Cd4Hg2S3Se2Te in No. 8 by PET-OMAD-S (machine-learned potential) => isotropic aggregate VS 1.544 km/s, Debye temperature ΘD from the average sound velocity 171.7 K
AlAsHNa in No. 186 by PET-OMat-S (machine-learned potential) => bulk modulus B0 35 GPa
AuNi in No. 129 by EAM (force field) => lowest optical-branch frequency at the BZ center (negative for an imaginary mode) 76.29 cm^-1
IrRu in No. 221 by DFT-LDA => magnetization M 0.05 μB per atom
gadolinium aluminate (GdAlO3) in No. 167 by PBEsol+SOC => largest local spin magnetic moment μ_spin 6.745 μ_B, maximum on-site orbital magnetic moment (absolute value) 0.016 μ_B [experiment: GdAlO3 (Pnma): ordered moment = 6.1 μB (for Gd, below 0.83 of the Néel temperature, neutron diffraction)]
AsGaIn3Sb3 in No. 160 by MACE-MPA-0 (machine-learned potential) => Voigt–Reuss–Hill shear modulus 19.55 GPa, modulus of elasticity (Hill average) 51.20 GPa, C11 77.07 GPa, C12 31.72 GPa, C13 26.14 GPa, C33 80.50 GPa
Al2GaPO7 in Cm by r²SCAN => avg. distance from Al to its 5 NNs 1.864 Å, avg. distance from Ga to its 5 NNs 1.926 Å
spinel nickel germanate, -2% biaxial strain in the (001) plane by GGA-PBEsol => lowest optical-branch frequency at the BZ center (negative for an imaginary mode) 158.7 cm^-1
F6Fr2NaTl in No. 225 by HSE => volume per atom 19.4 A^3/atom
KRb3Tl2I6 in C2 by PET-MAD-S 1.6 (machine-learned potential) => Voigt–Reuss–Hill shear modulus 5.94 GPa, modulus of elasticity (Hill average) 15.24 GPa, highest zone-center phonon frequency of the computed cell 103.9 cm^-1, formation energy referenced to the Immm phases of K2TlI3 and Rb2TlI3 1.214 meV/atom, Poisson's ratio from the Hill-averaged bulk and shear moduli 0.283, longitudinal wave velocity of the polycrystalline aggregate 2.137 km/s
trititanium aluminide (Ti3Al) in No. 59 by DFT-LDA => volume per atom 15.7 A^3/atom [experiment: Ti3Al (P63/mmc): volume = 16.72 Å³/atom (300 K, diffraction)]
nickel germanide (NiGe) in No. 198 by HSE => volume per atom 12.7 A^3/atom [experiment: NiGe (Pnma): volume = 13.40 Å³/atom (diffraction)]